| crystal | symmetry | system | theory | result | measured |
|---|---|---|---|---|---|
| trigonal NaEuPO₄ | No. 156 | - | r²SCAN+rVV10 | mass density 5.09 g/cm³; decomposition energy ΔE_d (compound minus competing phases) 16 meV atom⁻¹; E_coh 5.49 eV per atom | - |
| K2BaSrAs2 | Pmn21 | - | r²SCAN+rVV10 | theoretical E_gap 1.53 eV | - |
| tetragonal Ti₂Rh | No. 140 | - | DFT (r2SCAN) | ΔE_f -0.50 eV per atom | - |
| tetragonal ordered K₁.₅Na₀.₅O | No. 115 | - | DFT (r2SCAN) | atomic volume 19.8 Å^3/atom | - |
| tetragonal Ni₂Pd₄CuZn | No. 139 | - | DFT (r2SCAN) | atomic volume 13.3 Å^3/atom | - |
| triclinic VCl₃ | No. 2 | bands: r2scan, kelvin: 600 | r²SCAN+DMFT on the frontier bands at 600 K, paramagnetic | paramagnetic gap from DMFT on the frontier bands 2.8 eV; long-lived local moment along one axis from paramagnetic DMFT on the frontier bands 2 μB; instantaneous local magnetic moment along one axis from DMFT on the frontier bands 2 μB | VCl3 (R-3): band gap = 2.08 eV (film, 1 layer, 4.3 K, scanning tunnelling spectroscopy) |
| trigonal KCeIO₆ | No. 149 | without spin polarization | DFT (r2SCAN) | ΔE_f -1.68 eV per atom | - |
| monoclinic Cl₂O₄ | No. 4 | - | rev-vdW-DF2 | ΔE_f 0.15 eV per atom | - |
| cubic LiNi₂Bi | No. 225 | - | a learned potential, on a structure that the potential relaxed and DFT didn't | MLIP-relaxed volume (no DFT relaxation) 14.12 Å^3/atom; formation energy from a machine-learning potential on its own relaxed structure without DFT relaxation -0.084 eV per atom; ML-potential decomposition energy (negative if stable, structure relaxed by the potential and not by DFT) 139 meV atom⁻¹ | - |
| monoclinic Li₃Zn₂H₅(BH₄)₂ | No. 5 | - | DFT-PBE | ΔE_f -0.17 eV per atom | - |
| tetragonal ordered Mg₀.₅Zn₀.₅Pt | No. 123 | - | DFT (r2SCAN) | ΔE_f -0.78 eV per atom | - |
| monoclinic Mn₃Al | No. 4 | - | DFT (r2SCAN) | mass density 5.63 g/cm³; E_coh 3.46 eV per atom; electronic DOS g(E_F) 0.53 per eV per atom | - |
| ScIrB2 | Pnma | - | DFT (r2SCAN) | ΔE_f -0.88 eV per atom | - |
| rhombohedral Mn₂AlOsO₆ | No. 146 | - | r²SCAN+U | largest site-resolved magnetic moment 4.11 μB; saturation magnetization 0.80 T; E(lowest non-FM order) − E(FM) -132.3 meV per magnetic atom | - |
| rhombohedral Bi₂CdTiO₆ | No. 146 | - | an optimally tuned hybrid with spin-orbit coupling | theoretical E_gap 3.56 eV | - |
| trigonal Mg₂In₂Se₅ | No. 164 | - | DD-r²SCANH with spin-orbit coupling | offset of the lowest direct gap above the band gap computed with DD-r²SCANH 0.00 eV | - |
| tetragonal Ta₄WOsTe₂ | No. 99 | - | r²SCAN+rVV10 | ΔE_f -0.10 eV per atom | - |
| tetragonal YCr₄Al₈ | No. 139 | - | DFT (r2SCAN) | atomic volume 16.2 Å^3/atom | - |
| orthorhombic Cs₂MgCl₄ | No. 62 | - | r²SCAN+rVV10 | magnetic moment per atom 0.00 μB/atom | - |
| monoclinic Be₃Cl₂F₄ | No. 15 | - | DFT (r2SCAN) | ΔE_f -2.88 eV per atom | - |
| Pd2TlSb | P-6m2 | - | DFT (r2SCAN) | magnetic moment per atom 0.00 μB/atom | - |
| gamma-Ge3N4 | Fd-3m | - | AFQMC on cohesion (with the RPA's size correction) | cohesive energy from auxiliary-field quantum Monte Carlo 4.58 eV per atom; relative correlation contribution to the cohesive energy 56 % | - |
| λ-MnO₂ | - | - | BEEF-vdW | magnetic moment per atom 0.00 μB/atom | - |
| monoclinic Fr₃AlCl₆ | No. 12 | - | r²SCAN+rVV10 | magnetic moment per atom 0.00 μB/atom | - |
| orthorhombic CrTiO₃(OH) | No. 26 | - | r²SCAN+U | atomic volume 9.7 Å^3/atom | - |
| rhombohedral Ra₃Cd₂O₃S₂ | No. 160 | gap: HSE06, wavelength: 589, thickness: 500 | an independent-particle absorption spectrum (r²SCAN+rVV10, shifted to HSE06's gap) | theoretical optical absorption edge minus bandgap 0.33 eV; polarization-dependent absorption edge shift 0.03 eV; optical absorption coefficient α at 589 nm 0.00 per μm; photovoltaic efficiency limit for an absorber thickness of 500 nm 4.7 %; RI at 589 nm 2.21; birefringence (λ = 589 nm) 0.145 | - |
| hexagonal ThMnNi₄ | No. 189 | - | DFT (r2SCAN) | mass density 9.89 g/cm³; decomposition energy ΔE_d (compound minus competing phases) 54 meV atom⁻¹; E_coh 4.94 eV per atom; electronic DOS g(E_F) 0.76 per eV per atom | - |
| cubic Ir₂BeAl | No. 225 | - | DFT (r2SCAN) | ΔE_f -0.83 eV per atom | - |
| tetragonal Ba₄Nb₄O₁₁ | No. 123 | - | DFT (r2SCAN) | mass density 6.58 g/cm³; E_coh 6.38 eV per atom; electronic DOS g(E_F) 0.25 per eV per atom | - |
| V4ReAs4 | I4/m | - | DFT (r2SCAN) | atomic volume 15.6 Å^3/atom | - |
| rhombohedral K₂AgRhF₆ | No. 146 | - | hybrid DFT (HSE06) | theoretical E_g (direct) 4.57 eV | - |
| triclinic RaAgF₆ | No. 2 | - | DFT (r2SCAN) | ΔE_f -2.24 eV per atom | - |